MGGAC gives Cs₃SO₄Cl (P4̄3m, cubic) an effective mass of electrons of 0.54 m_e.
PBEsol gives NiCo2HfO6 (R3) (+1.6% biaxial strain in the (0001) plane) a lattice parameter a of 5.058 Å, a unit-cell edge length c of 13.00 Å, a density of 7.798 g/cm^3, an average nearest-neighbor distance of 1.935 Å, a shortest Co nearest-neighbour distance of 1.911 Å and a longest Co bond length in the first coordination shell of 1.982 Å.
r2SCAN gives high-temperature hexagonal BaAl₂O₄ (biaxially strained by +2.4% in the (0001) plane) an effective mass of electrons of 0.45 m_e.
MACE-MPA-0 (machine-learned potential) gives kagome FeGe an average volume per atom of 14.2 Å³ per atom. In experiments on FeGe (P213), the volume is 12.89 Å³/atom (diffraction).
DD-RSH-CAM predicts that Al₄P₃Bi (I4̄2m, tetragonal) has a theoretical minimum direct band gap of 1.568 eV.
rSCAN predicts that Ag₃BiSe₄ (P4̄3m, cubic) has an E_f of -0.10 eV atom⁻¹.
PET-OMat-S (machine-learned potential) predicts that La₂CoAg (R3m, rhombohedral) has an average volume per atom of 27.5 Å³ per atom.
HSE06 predicts that Hf3Mn2Ag (P4/mmm) has a minimum optical phonon frequency ω_min at the Γ point (imaginary modes negative) of 72.55 1/cm.
LDA gives MnFe3Pb4 (R3) a N(E) within ~0.2 eV of E_F of 0.903 states/eV per atom, a near-E_F spin polarization of -54.20 % and a highest spin moment of any atom of 3.359 μ_B.
r²SCAN+rVV10 gives GeSi₆C₃ (R3m, rhombohedral) an E_f of 0.23 eV atom⁻¹.
PET-OMAD-S+D3(BJ) (machine-learned potential) gives 3R-MoS2 (R3m) (+3% shear strain between [1-100] and [0001]) an energy relative to the unstrained structure of 1.457 meV/atom and a shear stress σ_s of 1.018 GPa.
r2SCAN gives ordered Ge₀.₅Sn₀.₅Hf₂C₂ (I4̄, tetragonal) a density of 8.951 g/cm^3, an average nearest-neighbor distance of 2.202 Å, a lattice parameter a of 8.233 Å, a unit-cell edge length c of 5.219 Å and a ⟨d_NN⟩ (Hf site, 3-fold coordination) of 2.168 Å.
r2SCAN predicts that CdCuZn₂O₄ (P2/m, monoclinic) has a ⟨d_NN⟩ (Cu site, 6-fold coordination) of 2.237 Å.
PBEsol gives La6IrO12 (R-3) (+3% biaxial strain in the (0001) plane, other dimensions held) a magnetization M of 0.16 μB/atom.
PBEsol+SOC predicts that RbLiIrF₆ (P312, trigonal) has a magnetization M of 0.05 μB/atom.
r²SCAN+rVV10 predicts that Pd₈Cu (I4/mmm, tetragonal) has an average volume per atom of 14.4 Å³ per atom.
r2SCAN predicts that La₃AlO₆ (R3̄, rhombohedral) (pressure: 9 GPa) has a theoretical band gap of 4.43 eV.
rMS-RPBEl predicts that TaWCo₃Ni₃ (Amm2, orthorhombic) (remark: doubtful: it includes the strain energy of another functional's geometry) has an E_f of -0.17 eV atom⁻¹.
PBEsol+SOC gives Cr₄Zn₂CP (P3̄m1, trigonal) (remark: doubtful) a highest spin moment of any atom of 0.038 μ_B.
r²SCAN+D3(BJ) predicts that GaAl2As3 (P3m1) (remark: doubtful) has an effective mass of electrons of 0.11 m_e.
r2SCAN gives CsOsF₆ (R3̄m, rhombohedral) (remark: doubtful) a direction-averaged hole mass m_h (harmonic mean) of 8.299 m_e.
PBEsol predicts that NpSi₂ (C2/c, monoclinic) has a N(E) within ~0.4 eV of E_F of 1.821 states/eV per atom and a highest spin moment of any atom of 3.306 μ_B.
PET-MAD-S 1.6 (machine-learned potential) gives ordered Sn₀.₁₂₅Si₀.₈₇₅C (R3m, rhombohedral) (biaxially strained by +1% in the (0001) plane) an energy relative to the unstrained structure of 3.489 meV/atom and an average in-plane stress (σ_xx + σ_yy)/2 (tensile > 0) of 4.989 GPa.
PBEsol gives CrPt₆Sn (P4/mmm, tetragonal) (using the CrRh₆Sn cell parameters) a magnetization M of 0.35 μB/atom.
HSEsol predicts that HfMo₆P₄ (P6̄m2, hexagonal) (pressure: 6 GPa) has a N(E) within ~0.4 eV of E_F of 0.453 states/eV per atom.
EAM (force field) gives FeCo2Al3 (I4/mmm) (I4/mmm order with 67% unlike pairs) a Hill-averaged shear modulus G_H of 37.18 GPa, a Young's modulus E in the Hill approximation of 101.8 GPa, an ω_max(Γ) of the simulation cell of 335.4 1/cm, an energy relative to the ordered P4/mmm structure of -4.206 meV/atom, a VRH Poisson's ratio of 0.368 and a longitudinal acoustic velocity (polycrystalline average) of 5.766 km/s.
HSE06 gives ordered Mg₀.₂Cd₀.₄Hg₀.₄Se (I4̄m2, tetragonal) a theoretical band gap of 0.96 eV.
r2SCAN gives TiTaGe₂Si₂ (F222, orthorhombic) an E_f of -0.36 eV atom⁻¹.
LDA gives MgTiSi₂O₇ (C2, monoclinic) (remark: doubtful: it includes the strain energy of another functional's geometry) an E_f of -3.24 eV atom⁻¹.
DD-RSH-CAM gives C₁₇H₂₂B₁₀ (P1̄, triclinic) (pressure: 1.5 GPa) a theoretical minimum direct band gap of 3.619 eV.
BEEF-vdW gives MgCd₂SSe₂ (Imm2, orthorhombic) a theoretical minimum direct band gap of 1.171 eV.
rSCAN gives ZrHf2Al4 (I4/mmm) a reflectivity R(λ = 589 nm) of 49.78 %, a refractive index n (λ = 589 nm) of 3.313, an optical extinction coefficient at a wavelength of 589 nm of 2.790, a refractive index n (λ = 193 nm) of 1.588 and an optical extinction coefficient at a wavelength of 193 nm of 2.606.